First-principles data

SnCdAg2Se2S2 [#6]
functional: DFT (LDA)
volume: 24.8 Å³ per atom

wurtzite-stannite Cu2MgSiSe4, uniaxial strain ε = -2.4% along [010]
functional: DFT (PBEsol)
remark: doubtful
static permittivity: 10.4

Au2Ag4Y4CaSr [#44]
functional: MACE-MPA-0 (machine-learned potential)
energy of formation: -0.50 eV per atom

GaPtCaBa [#160]
functional: DFT (r2SCAN)
volume: 33.5 Å³ per atom

B19 PdTi [#51]
functional: SevenNet-l3i5 (machine-learned potential)
remark: without LO-TO splitting
top optical phonon: 197 cm⁻¹

HfRb2Cl2I4 [#12]
functional: r²SCAN+SOC
energy of formation: -1.77 eV per atom

S [#20], -0.75% (001) biaxial strain
functional: r²SCAN+D3(BJ)
volume: 24.5 Å³ per atom
lab value: unstrained S (Fddd): volume = 25.76 Å³/atom (298 K, diffraction)

InGa3P2Bi2 [#38]
functional: DFT (PBEsol)
bulk modulus: 54 GPa

TlTaF6 [Fm-3m]
functional: DFT (LDA)
elastic constant C44: 0.61 GPa
Poisson's ratio (Hill average): 0.384

Rh2Ni [#139]
functional: PET-OMat-S (machine-learned potential)
remark: without LO-TO splitting
top optical phonon: 247 cm⁻¹

Ga3Ag2Ta [#99]
functional: MACE-MPA-0 (machine-learned potential)
lowest optical phonon at the zone centre (negative if imaginary): 24.70 cm⁻¹

Ta3HfSi2 [#42]
functional: DFT (PBEsol)
longitudinal speed of sound in a polycrystal: 5.356 km/s
transverse speed of sound in a polycrystal: 3.137 km/s
elastic Debye temperature: 408.4 K

TaPtGa [P63/mmc]
functional: optB88-vdW
calculated band gap: 0.00 eV

ordered MgTe0.25Se0.75 [#221]
functional: DFT (r2SCAN)
remark: without LO-TO splitting
top optical phonon: 272 cm⁻¹

chalcopyrite ZnSiP2 [#122], +1% (100) biaxial strain
functional: PET-OMAD-S (machine-learned potential)
volume: 18.9 Å³ per atom

Sn3GeS2Se6 [#156], uniaxial strain ε = +1.2% along [1-100]
functional: rVV10
energy relative to the unstrained cell: 0.902 meV/atom
uniaxial stress, positive in tension: 0.919 GPa